tetragonal BaZnGa2Al [I-4m2], +2% uniaxial strain along [001], other dimensions held
functional: PET-MAD-S 1.6 (machine-learned potential)
remark: without LO-TO splitting
ω_max(Γ): 248 cm^-1

tetragonal MgCdGe2As4 [I-4]
functional: HSE
remark: without LO-TO splitting
ω_max(Γ): 294 cm^-1

tetragonal LuSc3S4F4 [I4mm], +0.75% biaxial strain in the (110) plane
functional: GGA-PBEsol
remark: without LO-TO splitting
ω_max(Γ): 423 cm^-1

wurtzite cadmium(II) telluride [P63mc], +3% biaxial strain in the (11-20) plane
functional: HSE
remark: without LO-TO splitting
ω_max(Γ): 130 cm^-1
expt.: unstrained CdTe (F-43m): highest zone-centre phonon 141 cm⁻¹ (Raman scattering)

rhombohedral Mg2Zn5STe6 [R3m]
functional: PET-OMat-S (machine-learned potential)
remark: without LO-TO splitting
ω_max(Γ): 353 cm^-1

yttrium hypocarbide electride [R-3m], -0.8% biaxial strain in the (0001) plane
functional: PET-OMAD-S (machine-learned potential)
remark: without LO-TO splitting
ω_max(Γ): 416 cm^-1

C2F6S [P21/m]
functional: HSE06+D3(BJ)
remark: without LO-TO splitting
ω_max(Γ): 1878 cm^-1

B2 RhAl [Pm-3m], -2% uniaxial strain along [110]
functional: r²SCAN
remark: without LO-TO splitting
ω_max(Γ): 311 cm^-1

tetragonal Sc2ZrTiAg8 [I4/mmm]
functional: PET-OMat-S (machine-learned potential)
remark: without LO-TO splitting
ω_max(Γ): 224 cm^-1

orthorhombic Cd2MgS2Se [Imm2]
functional: r²SCAN
remark: without LO-TO splitting
ω_max(Γ): 338 cm^-1

trigonal RuCoPbO6 [P312]
functional: HSEsol
remark: doubtful; without LO-TO splitting
ω_max(Γ): 750 cm^-1

orthorhombic Ga2TaNbO8 [Cmmm]
functional: SevenNet-l3i5 (machine-learned potential)
remark: without LO-TO splitting
ω_max(Γ): 764 cm^-1

orthorhombic WRu2Cu [Ama2]
functional: GGA-PBEsol
remark: without LO-TO splitting
ω_max(Γ): 271 cm^-1

rhombohedral AgNaSn2Br6 [R3], on the lattice of AgNaSn2Cl6
functional: GGA-PBEsol
remark: without LO-TO splitting
ω_max(Γ): 219 cm^-1

chalcostibite copper antimony disulphide [Pnma]
functional: rVV10
remark: without LO-TO splitting
ω_max(Γ): 316 cm^-1
expt.: CuSbS2 (chalcostibite, Pnma): highest zone-centre phonon 335 cm⁻¹ (film, Raman)

trigonal Sn3Ge2Si [P3m1]
functional: GGA-PBEsol
remark: without LO-TO splitting
ω_max(Γ): 331 cm^-1